Q: What does sX-LDA give for Ba4MgTe5 (R-3m)?
A: The calculated E_g is 1.79 eV.

Task: estimate the SCAN0 result for CuCNS (P6₃mc, #186) (+0.5% biaxial strain in the (10-10) plane).
Answer: calculated E_g 4.13 eV
Experiment gives unstrained CuCNS (P63mc) a band gap of 3.6 eV.

Q: What does r²SCAN give for Hg₂Zn₃Se₄Te (R3m, #160)?
A: The calculated E_g is 0.00 eV.

Task: estimate the HSEsol result for B2 NiMn (Pm3̄m, #221) (+0.8% uniaxial strain along [110]).
Answer: calculated E_g 0.00 eV
Experimentally, unstrained NiMn (L1_0, P4/mmm) has a band gap of 0 eV (a metal, no gap).

Q: What does r²SCAN give for tungsten diphosphide (Immm, #71)?
A: The calculated E_g is 0.00 eV.
Experimentally, WP2 (Cmc21) has a band gap of 0 eV (a metal, no gap).

Task: estimate the HSE result for BaCu₃O₄ (Cmmm, #65) (remark: doubtful).
Answer: calculated E_g 2.60 eV

Task: estimate the LDA result for Ca₂Pd₃Sn₂ (R3m, #160).
Answer: calculated E_g 0.00 eV

Q: What does HSE give for WMoSSe₃ (Pmn2₁, #31)?
A: The calculated E_g is 1.39 eV.